{"formula": "orthorhombic LiInSe2", "sg": "Pna2_1", "xc": "r²SCAN+rVV10", "total magnetic moment per atom [μB per atom]": 0.00}
{"formula": "rhombohedral Sc3Pd4", "sg": "R-3", "xc": "r2SCAN", "bulk modulus [GPa]": 121}
{"formula": "melilite-type Er2Be2GeO7", "xc": "Boltzmann equation in r²SCAN", "off-diagonal share of the lattice thermal conductivity at room temperature from r2SCAN Boltzmann transport [%]": 10.85, "r2SCAN average phonon linewidth-to-frequency ratio at room temperature [%]": 2.5, "orientation-averaged phonon thermal conductivity at room temperature from r²SCAN Boltzmann transport calculations [W m-1 K-1]": 4.42}
{"formula": "tetragonal Sc2IrO6", "sg": "P4_2/mnm", "xc": "r2SCAN", "site magnetic moment (max.) [Bohr magnetons]": 1.10, "magnetization [T]": 0.00, "energy gain of the FM state over the most stable alternative spin configuration [meV per magnetic atom]": -67}
{"formula": "monoclinic ScZr4N", "sg": "C2/c", "xc": "r2SCAN", "density ρ [g/cm^3]": 5.77, "E_compound − E_competing phases [meV atom⁻¹]": 64, "E_coh [eV atom⁻¹]": 5.93, "density of states at the Fermi energy [per eV per atom]": 0.96}
{"formula": "orthorhombic Sc3AgO", "sg": "Imma", "xc": "r2SCAN", "density ρ [g/cm^3]": 5.08, "E_compound − E_competing phases [meV atom⁻¹]": -72, "E_coh [eV atom⁻¹]": 5.03, "density of states at the Fermi energy [per eV per atom]": 0.26}
{"formula": "cubic Sc11Os4", "sg": "Fm-3m", "xc": "r²SCAN, from the optical spectrum", "free-carrier plasma energy [eV]": 1.64}
{"formula": "orthorhombic Zr2Co2Zn", "sg": "Immm", "xc": "r²SCAN+rVV10", "site magnetic moment (max.) [Bohr magnetons]": 0.91, "magnetization [T]": 0.00, "spin polarization ratio at the Fermi energy (absolute value) [%]": 0.00, "energy gain of the FM state over the most stable alternative spin configuration [meV per magnetic atom]": -6}
{"formula": "hexagonal Mg3Ir", "sg": "P6_3/mmc", "xc": "r2SCAN", "formation energy [eV atom⁻¹]": -0.34}
{"formula": "tetragonal Co3Ni4", "sg": "I4/mmm", "xc": "r2SCAN", "density ρ [g/cm^3]": 9.22, "E_compound − E_competing phases [meV atom⁻¹]": 19, "E_coh [eV atom⁻¹]": 4.69, "density of states at the Fermi energy [per eV per atom]": 0.88}
{"formula": "rhombohedral K2Sn2O3", "xc": "HSE06", "calculated smallest direct gap [eV]": 1.78, "density ρ [g/cm^3]": 3.99, "E_compound − E_competing phases [meV atom⁻¹]": -46, "measured": "density 3.98 g/cm³ (rhombohedral)"}
{"formula": "orthorhombic AsO2", "sg": "Pnma", "xc": "Boltzmann equation in r²SCAN+rVV10", "off-diagonal share of the lattice thermal conductivity at room temperature from r2SCAN Boltzmann transport [%]": 10.70, "lattice thermal conductivity anisotropy ratio κ_max/κ_min at room temperature (BTE, r2SCAN)": 2.20, "lattice thermal conductivity along the least conductive direction at room temperature (dispersion-corrected r2SCAN) [W m-1 K-1]": 1.88, "mean phonon Γ/ω (r2SCAN+vdW, 300 K) [%]": 2.5, "orientation-averaged phonon thermal conductivity at room temperature from r²SCAN Boltzmann transport calculations [W m-1 K-1]": 2.68}
{"formula": "orthorhombic Sc3Cu", "sg": "Pnma", "case": "(110)-oriented surface", "xc": "r2SCAN", "work function [eV]": 3.54}
{"formula": "monoclinic Cu2CdGeTeS3", "sg": "Cm", "xc": "r2SCAN", "atomic volume [Å3/atom]": 21.8}
{"formula": "trigonal Ni3Be2Si", "sg": "P-3m1", "case": "(10-11)-oriented surface, spin polarization neglected", "xc": "r²SCAN+rVV10", "γ_surf [J m-2]": 2.47}
{"formula": "BaPb2Bi2", "sg": "R-3m", "xc": "r²SCAN, with independent particles", "extinction coefficient k of the film at 193 nm": 1.35, "193 nm refractive index (RI) of the film": 0.75, "film thickness required to reach an optical density of 3 at 193 nm [nm]": 85}
{"formula": "monoclinic LiTlCdSe3", "sg": "Cm", "xc": "DD-RSH-CAM with spin-orbit coupling", "calculated bandgap difference (lowest direct − fundamental, DD-RSH-CAM) [eV]": 0.00}
{"formula": "monoclinic Cd2Ni3O8", "sg": "C2/m", "xc": "r²SCAN+U", "shear modulus of elasticity [GPa]": 60, "Young modulus [GPa]": 160}
{"formula": "XA-type Fe2CoSi", "case": "j: 0.5, double counting: fixed, bands: r2scan, kelvin: 600", "xc": "r²SCAN+DMFT at 600 K with J = 0.5 eV and a fixed double counting", "resistivity change with the assumed scattering rate scaled by 0.1 [%]": 11, "paramagnetic-state electron thermal conductivity at 600 K from dynamical mean-field theory [W m-1 K-1]": 10.3}
{"formula": "monoclinic YTiNbO6", "sg": "P2_1/c", "xc": "r2SCAN", "density ρ [g/cm^3]": 5.12, "E_compound − E_competing phases [meV atom⁻¹]": 7, "E_coh [eV atom⁻¹]": 7.00}
{"formula": "HfZr", "sg": "P-6m2", "case": "spin-orbit: if heavy", "xc": "Ziman's formula (on r²SCAN's electron-phonon coupling, with PBEsol's spin-orbit correction)", "temperature coefficient of the phonon-limited resistivity at room temperature (r2SCAN, with any spin-orbit correction) [% per K]": 0.352}
{"formula": "monoclinic Sr2CaGe2N2", "sg": "P2_1/m", "xc": "r2SCAN", "total magnetic moment per atom [μB per atom]": 0.00}
{"formula": "orthorhombic HfTiIr", "sg": "Imma", "xc": "r2SCAN", "formation energy [eV atom⁻¹]": -0.84}
{"formula": "tetragonal CuIn2PS2", "sg": "I-4m2", "case": "temperature: 300", "xc": "HSE06", "lattice part of the thermal conductivity parallel to c at room temperature (Boltzmann transport theory, HSE06 hybrid DFT) [W m-1 K-1]": 7.30}
{"formula": "tetragonal Li2CaSiO4", "sg": "I-42m", "xc": "r2SCAN", "atomic volume [Å3/atom]": 10.2, "measured": "volume 10.33 Å³/atom (diffraction)"}
{"formula": "tetragonal TaMo2O6", "sg": "P4_2/mnm", "xc": "r2SCAN", "total magnetic moment per atom [μB per atom]": 0.00}
{"formula": "orthorhombic Cu2FeO4", "sg": "Imma", "xc": "r²SCAN+U", "phonon mean free path at 50% cumulative lattice thermal conductivity at room temperature (BTE, r2SCAN+U) [nm]": 65.8, "four-phonon contribution to the total scattering rate of heat-carrying phonons at room temperature (BTE, r2SCAN+U) [%]": 9.0}
{"formula": "hexagonal CaNi2Zn3", "sg": "P6/mmm", "case": "(11-20)-oriented surface, spin polarization neglected", "xc": "r2SCAN", "γ_surf [J m-2]": 1.33}
{"formula": "SrHgS2", "sg": "R-3m", "xc": "HSE06", "total magnetic moment per atom [μB per atom]": 0.00}
{"formula": "monoclinic ordered CuGaSe1.5S0.5", "sg": "C2", "xc": "r2SCAN", "bulk modulus [GPa]": 73}
{"formula": "Y3Te4", "sg": "Pbam", "xc": "the Boltzmann equation for a metal (r²SCAN, scaled by Ziman's formula, with PBEsol's spin-orbit correction)", "electrical resistivity due to phonon scattering at 77 K in the Ziman approximation, using r2SCAN with any correction for spin-orbit interaction [μΩ·cm]": 10.81}
{"formula": "DyIr2Si2", "sg": "P4/nmm", "case": "(103) surface", "xc": "r2SCAN", "work function [eV]": 4.34}